Calculated properties

Crystal, Space group, Case, experimental value, Functional, Remark, Result
AlB2N3, P3m1, -, -, rVV10, -, cell volume per atom 9.1 Å^3/atom
ordered In0.5Ga0.25Al0.25Sb0.25As0.75, Pmm2, uniaxial [010] strain of +1%, -, PW91, -, energy relative to the unstrained structure 0.475 meV per atom; uniaxial stress σ (positive in tension) 0.639 GPa
Rh4SnAs, R-3m, -, -, DFT (PBEsol), -, E_f -0.26 eV per atom
PbSn, Fm-3m, -, -, DFT (PBE), -, computed band gap 0.00 eV
GeSi5C6, P3m1, -, -, HSE06 hybrid DFT, -, computed band gap 2.60 eV
Sn2PdAg5, Pmm2, -, -, PET-OMAD-S (machine-learned potential), -, Voigt–Reuss–Hill shear modulus 32.58 GPa; VRH Young's modulus 88.65 GPa; Poisson's ratio (Hill) 0.360; isotropic aggregate V_P 3.783 km s⁻¹; polycrystalline transverse sound velocity 1.768 km s⁻¹; Debye temperature derived from elastic moduli 227.9 K
Hf3GeO8, Cmmm, external pressure of 12 GPa, -, r2SCAN meta-GGA, -, a 6.946 angstrom; lattice parameter b 9.820 angstrom; lattice constant c 3.463 angstrom; D_calc 10.35 g/cm3; mean NN distance 2.088 angstrom; minimum distance from O to its nearest neighbors 2.058 angstrom
TaFePb2O6, Fm-3m, opposite spins on successive (001) layers, -, r2SCAN meta-GGA, -, D_calc 9.695 g/cm3; mean NN distance 2.156 angstrom
ordered Mg2Ge0.5Si0.5O4, P3m1, -, -, DFT (PBEsol), doubtful: it includes the strain energy of another functional's geometry, E_f -2.56 eV per atom
TiSiO4, Cmmm, -, -, rigid-ion Morse (force field), -, cell volume per atom 9.4 Å^3/atom
RuFe7, P-6m2, external pressure of 4 GPa, -, optB88-vdW, doubtful, mean density of states in a window of roughly ±0.2 eV centred on E_F 1.173 states/eV per atom
Sn2Rb2H5Br, P4/mmm, external pressure of 3 GPa, -, DFT (PBE), -, a 4.428 angstrom; lattice constant c 10.11 angstrom; D_calc 4.135 g/cm3; mean NN distance 2.406 angstrom; minimum distance from Sn to its nearest neighbors 2.023 angstrom; maximum first-shell bond length around tin 2.214 angstrom
GaIn2PAs2, P3m1, -, -, optB88-vdW, -, cell volume per atom 26.5 Å^3/atom
SnZrSi2O8, Amm2, at 1.5 GPa, -, PET-OMat-S (machine-learned potential), -, cell volume per atom 11.5 Å^3/atom
In4NP3, R3m, -1% uniaxial strain along [1-100], -, MACE-MPA-0+D3(BJ) (machine-learned potential), -, energy relative to the unstrained structure 0.585 meV per atom; uniaxial stress σ (positive in tension) -0.812 GPa
ordered W0.5Mo0.5SeTe, P3m1, uniaxial [11-20] strain of +1.5%, -, DFT-LDA, doubtful, electron band mass 0.56 m_e
anatase TiO2, I41/amd, -2% biaxial strain in the (100) plane, "unstrained TiO2 (anatase, I41/amd): highest zone-centre phonon = 639 cm⁻¹ (powder, Raman)", DFT (PBEsol), without LO-TO splitting, ω_max(Γ) 662 1/cm
Lu4P2O3, P-6m2, -, -, DFT (PBEsol), -, D_calc 9.103 g/cm3; mean NN distance 2.338 angstrom; a 6.926 angstrom; lattice constant c 3.555 angstrom; average Lu-site bond length (first coordination sphere) 2.294 angstrom
CrI2, P21, -, CrI2 (phase not stated): density = 5.1 g/cm³ (298 K), PBE+D3(BJ), -, a 3.868 angstrom; lattice parameter b 13.31 angstrom; lattice constant c 4.124 angstrom; D_calc 5.388 g/cm3; mean NN distance 2.726 angstrom; β angle of the conventional unit cell 117.4 °
β-AlNi, -, under biaxial strain of -2% in the (110) plane, -, PET-MAD-S 1.6 (machine-learned potential), -, energy relative to the unstrained structure 10.20 meV per atom; average in-plane stress (σ_xx + σ_yy)/2 (tensile > 0) -7.285 GPa
ZrEuO2Cl2, P4mm, -, -, DFT (PBEsol), -, D_calc 5.734 g/cm3; mean NN distance 2.425 angstrom; a 3.745 angstrom; lattice constant c 7.145 angstrom; average nearest-neighbor distance at the 4-coordinate Zr site 2.062 angstrom
hexagonal Pt2Si, -, uniaxial [1-100] strain of -1.5%, -, DFT (PBEsol), -, mean transverse strain ε_trans 0.746 %
ordered MoS0.25Se1.5Te0.25, Pm, -, -, GFN1-xTB (tight binding), doubtful: it relaxed to a cell whose proportions differ from the given one's by over 8%, harmonic mean of the directional hole effective masses 1.103 m_e; Voigt–Reuss–Hill shear modulus 24.40 GPa; VRH Young's modulus 62.88 GPa; Poisson's ratio (Hill) 0.288
HfZr2TiO8, P-4m2, -, -, r2SCAN meta-GGA, doubtful: it includes the strain energy of another functional's geometry, E_f -3.63 eV per atom